A15 V$_3$Ga (#223) | MS2 | spin moment per V atom 0.89 Bohr magnetons
B27-TiB | r2SCAN-L | enthalpy of formation -0.85 eV per atom; vs experimental value: formation enthalpy = -167.2 kJ/mol (SHS calorimetry)
wurtz-stannite Li$_2$CdGeS$_4$, structure from r2SCAN relaxation | G₀W₀@PBE | calculated minimum direct energy gap 3.80 eV; vs experimental value: band gap = 3.05 eV (powder, diffuse reflectance)
monoclinic Tl$_2$CeP$_2$S$_7$ (#14) | HSEsol | unit cell dimension a 9.468 angstrom | b 6.668 angstrom | cell length c 20.380 angstrom | beta 109.00 degrees
orthorhombic Rh$_2$Si (#62) | r2SCANh | enthalpy of formation -0.85 eV per atom
NaBa2Cu3S5 (C2/m), on the r2SCAN structure | r2SCANh | calculated minimum direct energy gap 1.77 eV
L12 LaPd$_3$ (#221) | vdW-DF3-opt2 | V/N 18.4 A^3/atom; vs experimental value: volume = 18.98 Å³/atom (diffraction)
Mg7Si4O14(OH)2 (C2) | r2SCANh | unit cell dimension a 10.163 angstrom | b 11.568 angstrom | cell length c 5.654 angstrom | beta 126.38 degrees
CsBi4Te6 (C2/m) | BEEF-vdW | calculated minimum direct energy gap 0.46 eV; vs experimental value: band gap = 0.08 eV (approximate)
triclinic AgPd(IO$_3$)$_3$ (#2) | GGA-PBEsol (remark: it relaxed far from the starting structure) | V/N 15.8 A^3/atom; vs experimental value: volume = 15.61 Å³/atom (173 K, diffraction)
defect chalcopyrite HgGa2Se4 (I-4) | RPBE | enthalpy of formation -0.44 eV per atom
Ba2NiWO6 (Fm-3m) | GGA-PBEsol | unit cell dimension a 8.003 angstrom; vs experimental value: a = 8.075 Å (polycrystal, powder X-ray diffraction)
γ-CuI (#216) | GGA-PBE | high-frequency dielectric constant ε$_∞$ 6.37; vs experimental value: electronic permittivity = 4.84
C14 NbMn$_2$ | vdW-DF2 (remark: in its own antiferromagnetic order) | magnetic moment 0.00 μB/atom
tetragonal Mn$_2$Sb (#129) | LAK | unit cell dimension a 4.318 angstrom | cell length c 6.575 angstrom; vs experimental value: a = 4.09, c = 6.57 Å (C38 type)
monoclinic RbAuI$_3$ (#12) | B3LYP (remark: it relaxed far from the starting structure) | unit cell dimension a 13.473 angstrom | b 8.202 angstrom | cell length c 9.901 angstrom | beta 112.71 degrees; vs experimental value: a = 13.447, b = 7.873, c = 8.767 Å (single crystal, 200 K, single-crystal X-ray diffraction, on the paper's own axes)